Simulation summary

crystal	space group	observed	functional	remark	highest phonon wavenumber at q = 0 (without LO–TO splitting) [cm⁻¹]
Zr5Si4	P4_12_12	-	r2SCAN	without LO-TO splitting	401
demicheleite-(Br) (BiSBr)	Pnma	highest zone-centre phonon = 286.7 cm⁻¹ (Raman spectroscopy)	r²SCAN+rVV10	without LO-TO splitting	297
Sm3OsO7	Cmcm	-	r2SCAN	has imaginary modes; without LO-TO splitting	822
Mn5SiB2	I4/mcm	-	r2SCAN	without LO-TO splitting	632